DFT-PBEsol run on NiCu4In3 [P3m1] (remark: doubtful) finished: N(E) within ~0.2 eV of EF = 0.521 states/eV per atom
DFT-HSE06 run on Ni3InSnS2 [R-3m], biaxially strained by +0.75% in the (0001) plane finished: N(E) within ~0.2 eV of EF = 0.302 states/eV per atom, strain-induced change in total energy = 0.806 meV per atom, ⟨σ∥⟩ (tension positive) = 1.075 GPa
SCAN run on AsTe [Fm-3m], +2.4% [001]/[110] shear strain finished: N(E) within ~0.2 eV of EF = 0.482 states/eV per atom, mean magnitude of the group velocity on the Fermi surface = 16.23 10⁵ m/s
DFT (LDA) run on KMnAs [P4/nmm] (remark: not the ground state) finished: N(E) within ~0.2 eV of EF = 0.722 states/eV per atom, spin polarisation in the vicinity of the Fermi level = -29.17 %, largest atomic spin magnetic moment = 1.770 μ_B [observed: ordered moment 4.03 μB (powder, for Mn, 14 K, neutron diffraction)]
MS-B86bl run on W3CrB4 [Imm2], -0.75% uniaxial strain parallel to [100] finished: N(E) within ~0.2 eV of EF = 0.394 states/eV per atom
v2-sregTM run on Ba3Ga4Pb2 [C2/m] finished: N(E) within ~0.2 eV of EF = 0.430 states/eV per atom
BEEF-vdW run on Pt5Ni3 [R-3m] (remark: doubtful) finished: N(E) within ~0.2 eV of EF = 1.478 states/eV per atom
DFT-PBEsol run on PdNiSn [P4/nmm] finished: N(E) within ~0.2 eV of EF = 0.260 states/eV per atom
DFT-r2SCAN run on Hf2ZnAl [Pmmm] finished: N(E) within ~0.2 eV of EF = 0.655 states/eV per atom, mean magnitude of the group velocity on the Fermi surface = 3.557 10⁵ m/s
DFT-r2SCAN run on SrAgGe3 [I4mm] finished: N(E) within ~0.2 eV of EF = 0.242 states/eV per atom
DFT-HSE06 run on GdRu2Si2 [I4/mmm] finished: N(E) within ~0.2 eV of EF = 0.369 states/eV per atom, spin polarisation in the vicinity of the Fermi level = -9.97 %, largest atomic spin magnetic moment = 7.102 μ_B [observed: ordered moment 6.98 μB (for Gd, at 5 K, by neutron diffraction, on a powder)]
vdW-DF-cx run on YCoGa5 [P4/mmm], +2.25% biaxial strain in the (001) plane finished: N(E) within ~0.2 eV of EF = 0.296 states/eV per atom
MS0 run on HfZrPtCo [F-43m] finished: N(E) within ~0.2 eV of EF = 0.883 states/eV per atom, mean magnitude of the group velocity on the Fermi surface = 3.428 10⁵ m/s, spin polarisation in the vicinity of the Fermi level = -15.03 %, largest atomic spin magnetic moment = 1.684 μ_B
DFT-PBEsol run on Mo4Ag [I4/m] finished: N(E) within ~0.2 eV of EF = 0.925 states/eV per atom, arithmetic mean of the Voigt and Reuss shear moduli = 68.39 GPa, polycrystalline Young's modulus (Hill) = 187.0 GPa, C11 = 326.4 GPa, C12 = 169.1 GPa, C13 = 195.7 GPa
AM05+SOC run on HfTi2Mo2N5 [R-3m] finished: N(E) within ~0.2 eV of EF = 0.538 states/eV per atom
SOGGA11 run on TaPd4 [I4/m], in the TaNi4 lattice finished: N(E) within ~0.2 eV of EF = 0.682 states/eV per atom
DFT-HSE06 run on Co3Cu5 [Pmm2] finished: N(E) within ~0.2 eV of EF = 0.293 states/eV per atom, spin polarisation in the vicinity of the Fermi level = -22.23 %, largest atomic spin magnetic moment = 2.156 μ_B
r2SCAN+rVV10 run on NiPd2Sn4 [Cm] finished: N(E) within ~0.2 eV of EF = 0.358 states/eV per atom
DFT-PBEsol run on Rh2Co3 [Fmmm], 2.5 GPa finished: N(E) within ~0.2 eV of EF = 1.625 states/eV per atom, spin polarisation in the vicinity of the Fermi level = -49.07 %, largest atomic spin magnetic moment = 1.778 μ_B
HISS run on L12 FePd3, -2.4% uniaxial deformation along [110], cell otherwise fixed (remark: doubtful: the run may have ended in a false, metastable or unconverged electronic or spin state) finished: N(E) within ~0.2 eV of EF = 0.299 states/eV per atom, spin polarisation in the vicinity of the Fermi level = -53.64 %, largest atomic spin magnetic moment = 3.913 μ_B, strain-induced change in total energy = 7.724 meV per atom [observed: unstrained FePd3 (Cu3Au type, Pm-3m): ordered moment 2.73 μB (for Fe, 300 K, neutron diffraction and magnetization)]
DFT-r2SCAN run on La4CoBiSb [Amm2], +1.5% uniaxial strain parallel to [100] finished: N(E) within ~0.2 eV of EF = 0.664 states/eV per atom, strain-induced change in total energy = 2.164 meV per atom, uniaxial stress (tension positive) = 1.400 GPa
r2SCAN+rVV10 run on Ti2PdNiSi4 [Pm], -3.6% uniaxial deformation along [010], cell otherwise fixed finished: N(E) within ~0.2 eV of EF = 0.352 states/eV per atom, strain-induced change in total energy = 17.26 meV per atom, uniaxial stress (tension positive) = -11.84 GPa
DFT-r2SCAN run on Ti2Mo2AgCu3 [P4mm] finished: N(E) within ~0.2 eV of EF = 0.983 states/eV per atom
DFT-PBEsol run on V2CSb [P63/mmc], +4.5% biaxial strain in the (0001) plane finished: N(E) within ~0.2 eV of EF = 0.930 states/eV per atom, strain-induced change in total energy = 48.24 meV per atom, ⟨σ∥⟩ (tension positive) = 12.61 GPa